tetragonal PdFeOTe [P4/nmm, #129], -0.5% uniaxial deformation along [110]; DFT (r2SCAN) (remark: doubtful: it relaxed to a cell whose proportions differ from the given one's by over 8%); magnetic moment: 1.1 μ_B/atom
monoclinic CdMn<sub>4</sub>Se<sub>4</sub>Te [Cm, #8], cell parameters taken from CdZn<sub>4</sub>Se<sub>4</sub>Te; HISS; magnetic moment: 2.0 μ_B/atom
rhombohedral MnCo<sub>4</sub>Ga<sub>3</sub> [R-3m, #166]; HISS; magnetic moment: 1.4 μ_B/atom
rhombohedral FeScF<sub>6</sub> [R-3, #148], cell parameters taken from FeAuF<sub>6</sub>; LDA+U; magnetic moment: 0.6 μ_B/atom
MnTe2 [P-3m1]; r²SCAN+rVV10; magnetic moment: 1.1 μ_B/atom
monoclinic CoNi<sub>3</sub>Cu<sub>2</sub> [P2/m, #10]; AM05; magnetic moment: 0.5 μ_B/atom
CoPdNi4 [F-43m]; PBEsol+SOC (remark: doubtful); magnetic moment: 0.8 μ_B/atom
orthorhombic MnRu<sub>2</sub>Bi [Immm, #71]; DFT (r2SCAN); magnetic moment: 1.0 μ_B/atom
stannite-type copper manganese tin selenide, biaxially strained by +2% in the (001) plane, cell otherwise fixed; DFT-LDA; magnetic moment: 0.6 μ_B/atom
orthorhombic CrAu<sub>5</sub> [Cmmm, #65]; DFT (PBEsol); magnetic moment: 0.0 μ_B/atom
Eu2GaAl [R3m]; r²SCAN+D3(BJ) (remark: doubtful: it relaxed to a cell whose proportions differ from the given one's by over 8%); magnetic moment: 3.9 μ_B/atom
tetragonal MnFeZn<sub>4</sub> [P4/mmm, #123], +0.8% uniaxial deformation along [100]; vdW-DF; magnetic moment: 0.9 μ_B/atom
cubic ScPdCoIn [F-43m, #216]; hybrid DFT (HSE06); magnetic moment: 0.3 μ_B/atom
rhombohedral CoPdNi<sub>2</sub> [R3m, #160], -1.2% biaxial strain parallel to (0001); rMS-RPBEl; magnetic moment: 0.9 μ_B/atom
cubic perovskite strontium ferrate(IV) [Pm-3m, #221]; WC; magnetic moment: 0.7 μ_B/atom; vs measured: saturation moment per atom 0.7 μB (in a saturating field, 4 K, pulsed-field magnetization along [111])
hexagonal cesium vanadium trichloride; PBEsol+SOC (remark: not the ground state); magnetic moment: 0.6 μ_B/atom
tetragonal Ag<sub>5</sub>Co [P4/mmm, #123]; DFT (r2SCAN); magnetic moment: 0.0 μ_B/atom
A15 iron; mTASK; magnetic moment: 2.8 μ_B/atom; vs measured: Fe (bcc α): saturation moment per atom 2.2 μB
hexagonal TiO<sub>3</sub> [P6<sub>3</sub>22, #182], cell parameters taken from IrO<sub>3</sub>; DFT (r2SCAN); magnetic moment: 0.5 μ_B/atom
CrCo2Al [Fm-3m], +2% biaxial strain in the (001) plane; rSCAN; magnetic moment: 0.8 μ_B/atom; vs measured: unstrained CrCo2Al (Fm-3m): saturation moment per atom 0.388 μB (ground state)
tetragonal Ni<sub>5</sub>PtCo<sub>2</sub> [I4/mmm, #139]; vdW-DF-cx; magnetic moment: 0.9 μ_B/atom
FeRh3Al2 [P4/mmm], +1.5% uniaxial strain along [100]; HISS; magnetic moment: 0.7 μ_B/atom
orthorhombic Fe<sub>5</sub>Ga [Cmmm, #65], +0.8% biaxial strain parallel to (001); WC; magnetic moment: 1.9 μ_B/atom
monoclinic RbCrTeS [Cm, #8]; hybrid DFT (HSE06); magnetic moment: 0.8 μ_B/atom
trigonal SrEuCu<sub>2</sub>As<sub>2</sub> [P-3m1, #164], cell parameters taken from SrCaCu<sub>2</sub>As<sub>2</sub>; hybrid DFT (HSE06); magnetic moment: 1.2 μ_B/atom
orthorhombic VCrPt<sub>4</sub> [Pmmm, #47], +1.5% uniaxial deformation along [010]; DFT (r2SCAN) (remark: doubtful); magnetic moment: 0.2 μ_B/atom
orthorhombic CrPdFe<sub>2</sub>Ni<sub>2</sub> [Imm2, #44]; HSEsol (remark: not the ground state); magnetic moment: 2.0 μ_B/atom
SrRuO3 [I4/mcm]; DFT-LDA; magnetic moment: 0.3 μ_B/atom; vs measured: SrRuO3 (orthorhombic): saturation moment per atom 0.28 μB (low temperature)
tetragonal WMn<sub>2</sub>Pt [P4/mmm, #123], -0.8% uniaxial deformation along [110]; WC; magnetic moment: 0.5 μ_B/atom
IrPtRu2Ni4Si4 [I4mm]; rev-vdW-DF2; magnetic moment: 0.0 μ_B/atom
cubic TiCrNiAl [F-43m, #216]; PBEsol+SOC; magnetic moment: 0.4 μ_B/atom
Co8SiGe [P4/m]; DFT-LDA; magnetic moment: 0.9 μ_B/atom